DFT results

[DFT (PBEsol)] CoNiAl (space group P3m1), (11-20) surface, 6.5 Å film: work function Φ = 4.41 eV
[MACE-MPA-0+D3(BJ) (machine-learned potential)] ZrSn3S3Se5 (space group Pm), neutral Zr interstitial, 24-atom cell, from the pure elements: formation energy = -2.83 eV
[PBE+D3(BJ)] (111) cubic silver oxide surface, 10.9 Å thin film: calculated band gap = 0.41 eV [expt.: bulk Ag2O (Pn-3m): band gap 1.2 eV (approximate value)]
[DFT-LDA] tetragonal Hf2O8TiZr (space group P-42m, no. 111) (remark: doubtful: it includes the strain energy of another functional's geometry): mixing energy relative to HfZrO4 and HfTiO4 in the Pban structure = -7.839 meV/atom
[DFT (PBE)] cubic MgO (magnesium oxide) (space group F-43m, no. 216): volume = 12.2 Å3/atom [expt.: MgO (Fm-3m): volume 9.34 Å³/atom (300 K, diffraction)]
[DFT (PBE)] BaPb2Zr2TiO9 (space group P3m1): conduction-band effective mass = 0.99 m_0
[PBE+D3] rhombohedral ordered Ge2.5Si0.5N4 (space group R-3m, no. 166), S_N defect (next to 4 Ge), site fraction 1/16 (remark: doubtful: it includes the strain energy of another functional's geometry): substitutional energy = 2.94 eV
[rev-vdW-DF2] orthorhombic germanium selenide, two-dimensional crystal, 3-layer-thick film (remark: doubtful): cleavage energy Ecl = 0.46 J/m2
[PBE+D3(BJ)] CeLaTe6 (space group Amm2): magnetic moment = 0.08 μ_B/atom
[r2SCAN meta-GGA] rhombohedral GaHg2Pb2Pt (space group R-3m, no. 166), Al_Ga defect, site fraction 1/4: DOS within ~0.4 eV of EF = 0.351 states/eV per atom
[DFT (PBEsol)] ordered Ba0.5Sr0.5O, (11-20) thin film, slab thickness ca. 8 Å, Miller indices {110} in the underlying cubic lattice, Pb substitution at the outermost Ba positions: calculated direct gap Eg,dir = 2.877 eV
[HSE06 hybrid DFT] Bi4S3Te3 (space group C2/m), sheet, 2 layers: calculated direct gap Eg,dir = 0.494 eV [expt.: bulk Bi2Te1.5S1.5 (alloy, R-3m): band gap 0.2 eV (ARPES at 10-80 K)]
[DFT (PBE)] cubic P4TlY3Zn (space group P-43m, no. 215), Vac_Y^0 defect, supercell of 36 atoms: largest local spin magnetic moment μ_spin = 0.039 μ_B
[RPBE] (001) rock-salt lead selenide surface (space group Fm-3m, no. 225), 9.1 Å thin film: electron affinity χ = 3.46 eV [expt.: PbSe (Fm-3m): electron affinity 4.2 eV]
[DFT (PBEsol)] (100) tetragonal NZr2 surface (space group P4_2/mnm, no. 136), 13.4 Å thin film: E_surf = 2.64 J/m2
[DFT (PBE)] monoclinic ordered Sn0.5Si0.5O2 (space group P2_1, no. 4): volume = 15.0 Å3/atom
[revPBE] tetragonal Ba4NbO12Sc2Ta (space group I4/mmm, no. 139) (remark: doubtful: it includes the strain energy of another functional's geometry): formation energy from the elements = -3.01 eV/atom
[MACE-MPA-0 (machine-learned potential)] tetragonal BaBi5SbSr (space group P4/mmm, no. 123): modulus of rigidity (Hill average) = 12.49 GPa, Hill Young's modulus EH = 34.13 GPa, elastic stiffness c11 = 53.42 GPa, elastic stiffness c12 = 39.49 GPa, elastic stiffness c13 = 35.94 GPa, elastic stiffness c33 = 54.11 GPa
[DFT (PBEsol)] W2MoSi6, (100) film, about 12 Å thick ({112} on the underlying tetragonal axes): calculated band gap = 0.00 eV
[DFT (PBE)] rhombohedral Al2C3Ti5 (space group R-3m, no. 166), O_i^0 defect, supercell of 40 atoms: DOS within ~0.4 eV of EF = 0.328 states/eV per atom
[PBEsol+D3] trigonal ordered In0.5Ga0.5Sb (space group P3m1, no. 156) (remark: doubtful): elastic stiffness c44 = 19.63 GPa, Voigt-Reuss-Hill Poisson ratio ν_VRH = 0.306, Vickers hardness predicted by an empirical model = 3.313 GPa, polycrystalline longitudinal sound velocity = 3.733 km/s, transverse wave speed cT in a polycrystalline solid = 1.972 km/s, ΘD (elastic) = 207.8 K
[DFT (PBEsol)] rhombohedral As3B8N4P (space group R3m, no. 160): volume = 9.4 Å3/atom
[DFT (PBE)] D022 NbPd3: formation energy from the elements = -0.43 eV/atom
[PBE+D3(BJ)] rhombohedral AsBiSe2Te (space group R3m, no. 160), two-dimensional crystal, 1 monolayer: cleavage energy Ecl = 0.44 J/m2